SevenNet-l3i5 (machine-learned potential) run on InGaN2 (Cm), -1.5% uniaxial strain along [010] finished: V/N = 13.8 Å^3/atom
PBE+D3(BJ) run on monoclinic Sn5CdO6 (Pm) finished: V/N = 17.3 Å^3/atom
PBEsol run on trigonal Nb3CS2 (P-3m1), at 12 GPa finished: V/N = 13.3 Å^3/atom
PBE run on hexagonal Ti6BSi2 (P-62m), +2% biaxial strain parallel to (0001) finished: V/N = 15.1 Å^3/atom [observed: unstrained Ti6BSi2 (P-62m): volume 14.86 Å³/atom (diffraction)]
PBEsol run on tetragonal B3AsSb2 (I-4m2) finished: V/N = 16.5 Å^3/atom
CHGNet 0.3.0 (machine-learned potential) run on tetragonal hafnium oxide (HfO2) (P42/nmc), -2% biaxial strain parallel to (001) finished: V/N = 11.0 Å^3/atom [observed: unstrained HfO2 (P21/c): volume 11.53 Å³/atom (diffraction)]
PBEsol run on Ru3Ir (P-3m1), +2% biaxial strain in the (11-20) plane finished: V/N = 13.9 Å^3/atom
PBEsol run on tetragonal Hf3GeO8 (P-4m2) finished: V/N = 10.6 Å^3/atom
PET-OMat-S (machine-learned potential) run on GeBiSbTe4 (C2/m), -1% biaxial strain in the (001) plane finished: V/N = 31.1 Å^3/atom
PBEsol run on trigonal MgCd3Cu2O6 (P3m1), +1.6% biaxial strain parallel to (0001) finished: V/N = 13.6 Å^3/atom
PBE run on tetragonal ordered Mg0.5Cd0.5Te (I-42d), +3% uniaxial deformation along [001] finished: V/N = 35.5 Å^3/atom
SevenNet-0+D3(BJ) (machine-learned potential) run on rhombohedral ordered KCl0.5Br0.5 (R-3m) finished: V/N = 32.9 Å^3/atom
PBEsol run on monoclinic GeSiCSn (Cm) finished: V/N = 17.7 Å^3/atom
PET-MAD-S 1.6+D3(BJ) (machine-learned potential) run on rhombohedral GaSbSe2Te (R3m) finished: V/N = 25.6 Å^3/atom
SevenNet-l3i5 (machine-learned potential) run on trigonal AlBiO4 (P3121) finished: V/N = 16.4 Å^3/atom
PBE+D3(BJ) run on Ga4TeSeS2 (P3m1) finished: V/N = 24.3 Å^3/atom
PBE run on rhombohedral Ge2ZrTiO6 (R3m), +1.2% uniaxial deformation along [0001] finished: V/N = 13.8 Å^3/atom
MACE-MPA-0 (machine-learned potential) run on orthorhombic Ba2ScNbO6 (Amm2) finished: V/N = 14.7 Å^3/atom
PBEsol run on vacancy-ordered double perovskite cesium hafnium iodide finished: V/N = 42.5 Å^3/atom [observed: volume 43.46 Å³/atom (diffraction)]
PBEsol run on hcp yttrium, +0.75% uniaxial deformation along [11-20] finished: V/N = 31.4 Å^3/atom [observed: unstrained Y (P63/mmc): volume 33.18 Å³/atom (diffraction)]
PBE run on Ag4Bi (Ccce) finished: V/N = 22.0 Å^3/atom
PET-OMat-S (machine-learned potential) run on rhombohedral ordered Cd0.5Zn0.5Se (R-3m) finished: V/N = 21.5 Å^3/atom
LDA run on cubic MgCu3O4 (P-43m), at 8 GPa (remark: doubtful) finished: V/N = 10.5 Å^3/atom
PET-OMAD-S (machine-learned potential) run on AuCuSn2 (C2/m), -1% uniaxial strain along [001] finished: V/N = 20.3 Å^3/atom
PET-OMAD-S (machine-learned potential) run on Pb2Zn2STe3 (Pm) finished: V/N = 29.1 Å^3/atom
PBE run on trigonal TiW3CN3 (P3m1) finished: V/N = 10.3 Å^3/atom
PET-OMat-S (machine-learned potential) run on α-Ti (P63/mmc) finished: V/N = 17.3 Å^3/atom [observed: volume 17.64 Å³/atom (diffraction)]
r²SCAN+D3(BJ) run on Ga4Se3S (P3m1) finished: V/N = 23.7 Å^3/atom
PBEsol run on rhombohedral YSc3GaN5 (R3m) finished: V/N = 11.4 Å^3/atom
MACE-MPA-0+D3(BJ) (machine-learned potential) run on orthorhombic ordered W0.75Mo0.25S2 (Imm2), -1% uniaxial deformation along [100] finished: V/N = 17.9 Å^3/atom
PBE+U run on tetragonal BaErNi2O5 (P4/mmm) finished: V/N = 12.7 Å^3/atom
MACE-MPA-0 (machine-learned potential) run on tetragonal Fe3Co2Ni (P4/mmm), -0.5% biaxial strain parallel to (100) finished: V/N = 11.7 Å^3/atom